DFT results

CoPt<sub>3</sub> (#221), [110]–[001] shear strain: +2.4% by HSE06 hybrid DFT → total magnetic moment per atom 0.81 μB per atom; vs lab value: unstrained Co0.25Pt0.75 (Pm-3m): saturation moment per atom 0.61 μB
IrPd<sub>5</sub>As (#123) by optB88-vdW → total magnetic moment per atom 0.19 μB per atom
Sc<sub>2</sub>MnNi<sub>2</sub>Sn (#164) by PBEsol+SOC → total magnetic moment per atom 0.63 μB per atom
AgCr<sub>2</sub>BiBr<sub>8</sub> (#97) by HSE06 hybrid DFT (remark: not the ground state) → total magnetic moment per atom 0.67 μB per atom
Ti3Cu (Fm-3m), on the lattice of Ti3Ir by LAK (remark: doubtful: the cells may be in different spin or electronic states, so their differences needn't come from the stated change) → total magnetic moment per atom 1.24 μB per atom
CoAg5 (P4/mmm) by HSE06 hybrid DFT → total magnetic moment per atom 0.38 μB per atom
YTiS (#129) by GGA-PBEsol → total magnetic moment per atom 0.16 μB per atom
V4FeNi (P4/mmm) by DFT-LDA → total magnetic moment per atom 0.00 μB per atom
Gd<sub>2</sub>Co<sub>2</sub>Si<sub>5</sub>Ge (#38) by HISS → total magnetic moment per atom 1.39 μB per atom
Ni<sub>5</sub>In (#65) by r2SCAN meta-GGA → total magnetic moment per atom 0.41 μB per atom
VF<sub>4</sub> (#14) by r2SCAN+rVV10 → total magnetic moment per atom 0.20 μB per atom
Fe3CoPt2 (P4/mmm) by HISS (remark: doubtful: it relaxed to a cell whose proportions differ from the given one's by over 8%) → total magnetic moment per atom 2.17 μB per atom
Ba<sub>2</sub>Au<sub>2</sub>CoO<sub>2</sub>Se<sub>2</sub> (#139) by GGA-PBEsol → total magnetic moment per atom 0.26 μB per atom
ZrTiClF<sub>5</sub> (#107) by r2SCAN meta-GGA (remark: not the ground state) → total magnetic moment per atom 0.25 μB per atom
L12 CrPt<sub>3</sub> (#221) by r2SCAN meta-GGA → total magnetic moment per atom 0.73 μB per atom; vs lab value: saturation moment per atom 0.545 μB (Cu3Au type, 0 K, ordered state)
Ca2ScRuO6 (Fm-3m, no. 225) by rMS-RPBEl (remark: not the ground state) → total magnetic moment per atom 0.30 μB per atom